DFT results

According to GGA-PBE, MgAg$_{5}$Ga$_{3}$ (R-3c) has a bulk modulus B of 73 GPa.

According to r²SCAN, ReCoOsIr$_{5}$ (P4/nmm) has a bulk modulus B of 353 GPa.

At the r²SCAN level, BaIrBiF (P4/nmm) shows a bulk modulus B of 65 GPa.

According to r²SCAN, LuHfTaB$_{6}$ (P-6m2) has a bulk modulus B of 252 GPa.

At the r²SCAN level, Ni$_{2}$AuSn$_{4}$ (R-3m) shows a bulk modulus B of 101 GPa.

At the r²SCAN level, RhSiP (Pmn2$_{1}$) shows a bulk modulus B of 176 GPa.

According to GGA-PBE, Y$_{3}$Cu$_{4}$Si$_{4}$ (Immm) has a bulk modulus B of 108 GPa.

At the r²SCAN level, Li$_{2}$PdSb (F-43m) shows a bulk modulus B of 73 GPa.

At the r²SCAN level, Gd2Ta3N5 (P63/mmc) shows a bulk modulus B of 273 GPa.

At the r²SCAN level, NiCu$_{3}$Sb$_{2}$ (P-4m2) shows a bulk modulus B of 108 GPa.

According to r²SCAN+rVV10, SrMg$_{2}$N$_{2}$ (P-3m1) has a bulk modulus B of 104 GPa.

At the r²SCAN level, HfRhSn (P-62m) shows a bulk modulus B of 162 GPa.

According to r²SCAN, BaPbF6 (R-3m) has a bulk modulus B of 54 GPa.

According to r²SCAN+rVV10, LaI$_{2}$ (I4/mmm) has a bulk modulus B of 26 GPa.

At the r²SCAN+rVV10 level, NiO$_{2}$ (Pnnm) (spin polarization neglected) shows a bulk modulus B of 248 GPa.

At the r²SCAN level, hexagonal Ce$_{2}$O$_{3}$ shows a bulk modulus B of 125 GPa. When Ce2O3 (P-3m1) is measured, the bulk modulus is 111 GPa (powder, high-pressure X-ray diffraction).

According to r²SCAN, BaZnTl (P6$_{3}$/mmc) has a bulk modulus B of 29 GPa.

According to r²SCAN, Th2(CN2)N2 (P-1) (no spin) has a bulk modulus B of 127 GPa.

According to r²SCAN+rVV10, PbB$_{2}$O$_{3}$F$_{2}$ (P-3) has a bulk modulus B of 70 GPa.

At the r²SCAN level, BaP$_{2}$N$_{4}$ (Imm2) shows a bulk modulus B of 139 GPa.

At the r²SCAN level, antiperovskite Mn$_{3}$ZnN (Pm-3m) shows a bulk modulus B of 132 GPa.

At the r²SCAN+rVV10 level, Na$_{2}$Y$_{2}$Sb$_{2}$O (I4/mmm) shows a bulk modulus B of 63 GPa.

According to r²SCAN, OsSbTe (P21/c) has a bulk modulus B of 132 GPa.

According to r²SCAN, Eu$_{3}$Ga$_{8}$ (Immm) has a bulk modulus B of 56 GPa.